Computed values

GFN1-xTB (tight binding) run on orthorhombic ordered Ge0.125Si0.875 (Amm2) finished: bulk modulus K = 83 GPa
PBE run on cubic titanium(IV) carbide (Fm-3m), in the unit cell of HfC finished: bulk modulus K = 90 GPa; vs experimental value: unstrained TiC (NaCl structure, Fm-3m): bulk modulus = 242 GPa (from elastic constants)
ADP (force field) run on fcc nickel finished: bulk modulus K = 181 GPa; vs experimental value: bulk modulus = 180 GPa (fcc, approximate value)
PBEsol run on hexagonal ordered Cd0.125Mg0.875 (P-6m2) finished: bulk modulus K = 40 GPa
PBE run on rock-salt GaN (Fm-3m) finished: bulk modulus K = 212 GPa; vs experimental value: bulk modulus = 208 GPa (NaCl type, bulk material, high-pressure phase, high-pressure X-ray diffraction)
PET-OMat-S (machine-learned potential) run on wurtzite cadmium(II) telluride (P63mc), input structure: wurtzite (B4) finished: bulk modulus K = 32 GPa; vs experimental value: CdTe (cubic ZnS type, F-43m): bulk modulus = 42 GPa (mean cation polyhedral modulus, equals crystal's by symmetry)
PET-OMAD-S+D3(BJ) (machine-learned potential) run on α-anhydrous magnesium chloride (R-3m) finished: bulk modulus K = 26 GPa
rev-vdW-DF2 run on cubic elemental iron (Fm-3m) (remark: doubtful) finished: bulk modulus K = 300 GPa; vs experimental value: Fe (bcc, Im-3m): bulk modulus = 168.3 GPa
MACE-MPA-0 (machine-learned potential) run on trigonal Ga6N5As (P3m1) finished: bulk modulus K = 112 GPa
LDA run on open-framework elemental silicon (Si24) (Cmcm) finished: bulk modulus K = 84 GPa; vs experimental value: bulk modulus = 91 GPa (powder, synchrotron X-ray diffraction in a diamond anvil cell)
GFN1-xTB (tight binding) run on cubic ordered AlP0.5As0.5 (F-43m) finished: bulk modulus K = 69 GPa
PBE+D3(BJ) run on zinc-blende GaSb (F-43m) finished: bulk modulus K = 50 GPa; vs experimental value: bulk modulus = 56.35 GPa (cubic, 298 K)